First-principles data

Pd2Si (space group I4/mmm) | r2SCAN | crystallographic density D$_x$: 9.492 g/cm³ | average distance from each atom to its closest neighbor: 2.503 Å | cell parameter a: 2.951 Å | cell parameter along the c axis: 9.678 Å | average nearest-neighbor distance at the 12-coordinate Pd site: 2.783 Å; vs lab value: Pd2Si (P-62m): density 9.59 g/cm³
Au$_2$PtIn (space group I4/mmm) | r2SCAN | crystallographic density D$_x$: 16.58 g/cm³ | average distance from each atom to its closest neighbor: 2.820 Å | cell parameter a: 3.988 Å | cell parameter along the c axis: 8.865 Å | average nearest-neighbor distance at the 12-coordinate Au site: 2.927 Å
CoIrAg (space group I4mm) | r2SCAN | crystallographic density D$_x$: 13.81 g/cm³ | average distance from each atom to its closest neighbor: 2.585 Å | cell parameter a: 2.759 Å | cell parameter along the c axis: 11.34 Å | average nearest-neighbor distance at the 12-coordinate Ir site: 2.719 Å
CsRbNaAlH$_6$ (space group F$\bar{4}$3m), (001) biaxial strain, ε = +1% | r2SCAN | crystallographic density D$_x$: 2.993 g/cm³ | average distance from each atom to its closest neighbor: 2.093 Å | shortest Al–neighbor distance in the first coordination shell: 1.786 Å | longest Al bond length in the first coordination shell: 1.789 Å | ε$_{zz}$ (z normal to the (001) plane): -0.844 %
Pd$_3$Co$_2$CuIn$_6$ (space group R$\bar{3}$) | r2SCAN | crystallographic density D$_x$: 8.710 g/cm³ | average distance from each atom to its closest neighbor: 2.613 Å | cell parameter a: 6.955 Å | cell parameter along the c axis: 16.24 Å | average nearest-neighbor distance at the 8-coordinate Co site: 2.636 Å
CsHO (space group Cmc2$_1$) | r2SCAN | crystallographic density D$_x$: 4.473 g/cm³ | average distance from each atom to its closest neighbor: 1.642 Å | cell parameter a: 4.333 Å | lattice parameter b: 11.42 Å | cell parameter along the c axis: 4.498 Å | average nearest-neighbor distance at the 11-coordinate Cs site: 3.140 Å
RbB2NbO6 (space group R-3) | r2SCAN | crystallographic density D$_x$: 3.730 g/cm³ | average distance from each atom to its closest neighbor: 1.597 Å | cell parameter a: 5.145 Å | cell parameter along the c axis: 17.24 Å | average nearest-neighbor distance at the 6-coordinate Rb site: 3.044 Å
PbTiSe$_3$ (space group P4mm) | HSE06 | crystallographic density D$_x$: 5.711 g/cm³ | average distance from each atom to its closest neighbor: 2.515 Å | cell parameter a: 4.885 Å | cell parameter along the c axis: 5.995 Å | Se-site bond distance averaged over the first neighbor shell: 2.504 Å
PdRuGe (space group P6$_3$/mmc) | r2SCAN | crystallographic density D$_x$: 10.85 g/cm³ | average distance from each atom to its closest neighbor: 2.549 Å | cell parameter a: 4.279 Å | cell parameter along the c axis: 5.409 Å | average nearest-neighbor distance at the 10-coordinate Ru site: 2.690 Å
SeO$_3$ (space group P6$_3$22) | r2SCAN | crystallographic density D$_x$: 5.746 g/cm³ | average distance from each atom to its closest neighbor: 1.833 Å | cell parameter a: 4.510 Å | cell parameter along the c axis: 4.166 Å | average nearest-neighbor distance at the 6-coordinate Se site: 1.833 Å; vs lab value: SeO3 (tetragonal, P-421c): density 3.44 g/cm³ (298 K)
Ti$_2$Au$_2$InGa$_3$ (space group Fmmm) | r2SCAN | crystallographic density D$_x$: 10.07 g/cm³ | average distance from each atom to its closest neighbor: 2.833 Å | cell parameter a: 7.853 Å | lattice parameter b: 8.170 Å | cell parameter along the c axis: 8.361 Å | average distance d$_{avg}$ from In to the 12 nearest atoms: 2.874 Å
Sr$_2$LaFe$_2$RuO$_9$ (space group P$\bar{3}$m1) | r2SCAN | crystallographic density D$_x$: 6.254 g/cm³ | average distance from each atom to its closest neighbor: 2.106 Å | cell parameter a: 5.514 Å | cell parameter along the c axis: 6.765 Å | average distance d$_{avg}$ from Fe to the 6 nearest atoms: 1.947 Å | average distance d$_{avg}$ from Ru to the 6 nearest atoms: 1.958 Å
Zr$_4$W (space group I4/m) | r2SCAN | crystallographic density D$_x$: 8.425 g/cm³ | average distance from each atom to its closest neighbor: 2.856 Å | cell parameter a: 7.928 Å | cell parameter along the c axis: 3.442 Å | average nearest-neighbor distance at the 14-coordinate Zr site: 3.267 Å
NbOI$_2$ (space group C2) | r2SCAN+D3(BJ) | crystallographic density D$_x$: 5.519 g/cm³ | average distance from each atom to its closest neighbor: 2.332 Å | cell parameter a: 15.40 Å | lattice parameter b: 3.903 Å | cell parameter along the c axis: 7.530 Å | interaxial angle β in the conventional cell: 105.4 °; vs lab value: a = 15.18, b = 3.92, c = 7.52 Å (on the paper's own axes)
ordered Hg$_{0.25}$Cd$_{0.75}$O (space group Pmmm) | r2SCAN | crystallographic density D$_x$: 9.343 g/cm³ | average distance from each atom to its closest neighbor: 2.347 Å | cell parameter a: 3.362 Å | lattice parameter b: 4.719 Å | cell parameter along the c axis: 6.741 Å | average nearest-neighbor distance at the 6-coordinate Hg site: 2.411 Å
Fe6Ga3AlV2 (space group Immm) | PBEsol | crystallographic density D$_x$: 8.222 g/cm³ | average distance from each atom to its closest neighbor: 2.432 Å | cell parameter a: 4.004 Å | lattice parameter b: 5.657 Å | cell parameter along the c axis: 12.00 Å | average distance d$_{avg}$ from Al to the 8 nearest atoms: 2.463 Å
AgHg$_2$BSe$_4$ (space group Pmn2$_1$) | HSE06 | crystallographic density D$_x$: 7.195 g/cm³ | average distance from each atom to its closest neighbor: 2.287 Å | cell parameter a: 8.212 Å | lattice parameter b: 6.969 Å | cell parameter along the c axis: 6.741 Å | mean nearest-neighbor distance d$_{NN}$(Se): 2.071 Å
fluorite-type AuAl$_2$, (001) biaxial strain, ε = -1.2% | r2SCAN | crystallographic density D$_x$: 7.742 g/cm³ | average distance from each atom to its closest neighbor: 2.596 Å | shortest Al–neighbor distance in the first coordination shell: 2.596 Å | longest Al bond length in the first coordination shell: 2.596 Å | ε$_{zz}$ (z normal to the (001) plane): 1.581 %; vs lab value: unstrained AuAl2 (fcc, Fm-3m): density 7.71 g/cm³ (X-ray density from lattice constant)
Cd3Zn5S5Se3 (space group P3m1) | r2SCAN | crystallographic density D$_x$: 4.814 g/cm³ | average distance from each atom to its closest neighbor: 2.426 Å | cell parameter a: 4.004 Å | cell parameter along the c axis: 26.38 Å | average nearest-neighbor distance at the 4-coordinate Cd site: 2.515 Å
CuAgB2S2Se2 (space group C2) | r2SCAN | crystallographic density D$_x$: 5.211 g/cm³ | average distance from each atom to its closest neighbor: 2.100 Å | cell parameter a: 7.575 Å | lattice parameter b: 9.157 Å | cell parameter along the c axis: 5.226 Å | interaxial angle β in the conventional cell: 133.1 °
Bi$_2$Sn$_2$O$_7$ (space group C2/m) | HSE06 | crystallographic density D$_x$: 6.702 g/cm³ | average distance from each atom to its closest neighbor: 2.018 Å | cell parameter a: 6.779 Å | lattice parameter b: 10.03 Å | cell parameter along the c axis: 5.719 Å | interaxial angle β in the conventional cell: 102.1 °
CaCdCu$_4$O$_6$ (space group Pmm2) | r2SCAN | crystallographic density D$_x$: 5.806 g/cm³ | average distance from each atom to its closest neighbor: 1.932 Å | cell parameter a: 4.040 Å | lattice parameter b: 10.01 Å | cell parameter along the c axis: 3.554 Å | average distance d$_{avg}$ from Ca to the 6 nearest atoms: 2.382 Å
Zr$_2$AuCu (space group P4/mmm) | PBEsol | crystallographic density D$_x$: 10.17 g/cm³ | average distance from each atom to its closest neighbor: 2.840 Å | cell parameter a: 3.335 Å | cell parameter along the c axis: 6.503 Å | average nearest-neighbor distance at the 12-coordinate Cu site: 2.974 Å
ReVB$_2$ (space group Amm2) | r2SCAN | crystallographic density D$_x$: 11.43 g/cm³ | average distance from each atom to its closest neighbor: 2.032 Å | cell parameter a: 3.004 Å | lattice parameter b: 3.056 Å | cell parameter along the c axis: 8.190 Å | average nearest-neighbor distance at the 6-coordinate V site: 2.229 Å